Calculated properties

| crystal | symmetry | system | theory | remark | result | experimental value |
|---|---|---|---|---|---|---|
| ordered Hf0.25Zr0.5Ti0.25N | P3m1, #156 | zirconium-site scandium (site 2 of 2), site fraction 1/8 | DFT-PBEsol | - | density of states N(E) averaged over approximately EF ± 0.4 eV 0.274 states/eV per atom | - |
| AgCdHgBSe4 | I-4, #82 | - | TASK | - | effective mass of electrons 0.10 m0 | - |
| TiCr2 | Fd-3m | Co substituting for Ti, 1 in 8 | DFT (LDA) | - | density of states N(E) averaged over approximately EF ± 0.4 eV 0.921 states/eV per atom; spin polarization near EF 2.55 %; net spin magnetization integrated over the cell 2.981 μ_B; largest atomic spin magnetic moment 1.269 μ_B | - |
| Cr4AuGaC2 | P-6m2 | neutral Ga-on-Cr antisite (site 1 of 2), 32-atom cell, from the pure elements | DFT-PBEsol | doubtful | E_f 2.16 eV | - |
| MgRuO4 (001) surface | P2/c, #13 | 12.6 Å thick film | DFT-r2SCAN | - | density of states N(E) averaged over approximately EF ± 0.2 eV 0.587 states/eV per atom | - |
| CoPd2Ni4 | R3m, #160 | - | DFT-PBEsol | - | density of states N(E) averaged over approximately EF ± 0.4 eV 1.405 states/eV per atom; spin polarization near EF -62.27 %; largest atomic spin magnetic moment 1.841 μ_B | - |
| PtPd9Sn2 | P4/mmm, #123 | tin-site silicon, site fraction 1/8 | DFT-r2SCAN | - | density of states N(E) averaged over approximately EF ± 0.4 eV 0.834 states/eV per atom | - |
| MoVS4 | - | freestanding sheet | r2SCAN+SOC | - | density of states N(E) averaged over approximately EF ± 0.4 eV 0.488 states/eV per atom | - |
| Au7In6Sn2 | R3 | Ge substituting for Sn (10-fold site), 1 in 4 | DFT-PBEsol | - | density of states N(E) averaged over approximately EF ± 0.4 eV 0.364 states/eV per atom | - |
| RhCo (110) surface | I4_1/amd, #141 | 7.7 Å thick film | r2SCAN+rVV10 | - | net magnetization 1.57 μB per atom | - |
| Fe2Al | I41/amd | (001) surface, 22.3 Å film | PET-OMat-S (machine-learned potential) | - | surface energy γ 1.64 J/m² | - |
| Ca2PbBr6 | - | freestanding sheet | DFT-r2SCAN | - | computed largest gap near EF 4.094 eV; computed HOMO-LUMO gap 4.094 eV | - |
| Ti2GaC (11-20) surface | R3m, #160 | 6.1 Å thick film | r2SCAN+SOC | - | density of states N(E) averaged over approximately EF ± 0.2 eV 0.821 states/eV per atom | - |
| La3Ag3In | P-1, #2 | silver-site lead (next to 1 Ag, 1 In and 7 La), site fraction 1/12 | DFT-r2SCAN | - | energy of substitution -1.03 eV | - |
| La2MnZnN | P4/mmm, #123 | neutral lanthanum vacancy, 30-atom cell, chemical potentials of the pure elements | MACE-MPA-0 (machine-learned potential) | - | E_f 2.94 eV | - |
| YRh2GaSi (100) surface | P4/nmm, #129 | 6.1 Å thick film | BEEF-vdW | - | density of states N(E) averaged over approximately EF ± 0.2 eV 0.468 states/eV per atom | - |
| Ge3N4 | - | (0001) film, about 8 Å thick | DFT-PBEsol | - | ionization energy 6.00 eV | - |
| FeSi-type RuSi | P213 | - | r2SCAN0 | - | computed largest gap near EF 1.689 eV; computed HOMO-LUMO gap 1.689 eV | band gap 0.26 eV (electrical transport) |
| CoRh2Se2S2 | Imma, #74 | - | BEEF-vdW | - | density of states N(E) averaged over approximately EF ± 0.4 eV 0.651 states/eV per atom | - |
| Y2IrGe | - | (010) thin film, approximately 8 Å thick, indexed in the ordered unit cell, with Ni on the outermost Ir sites | DFT-r2SCAN | - | density of states N(E) averaged over approximately EF ± 0.2 eV 0.609 states/eV per atom | - |
| Ti5Nb3C2N6 | Pm, #6 | - | HSE12s | - | density of states N(E) averaged over approximately EF ± 0.4 eV 0.311 states/eV per atom | - |
| Ni6BSi2 | P31m, #157 | - | AM05 | - | density of states N(E) averaged over approximately EF ± 0.4 eV 0.488 states/eV per atom | - |
| InNbO3 | - | neutral indium vacancy in a sheet, simulation box of 30 atoms | HISS | doubtful | ionization energy 6.43 eV | - |
| ordered GeTe0.75Se0.25 | Pm-3m, #221 | - | rev-vdW-DF2 | - | Hill-averaged shear modulus GH 42.93 GPa; Hill Young's modulus EH 101.1 GPa; ω_max(Γ) of the simulation cell 92.71 cm-1; Poisson's ratio (Hill) 0.177; aggregate compressional wave velocity VP 4.250 km/s; aggregate shear-wave velocity VS 2.662 km/s | - |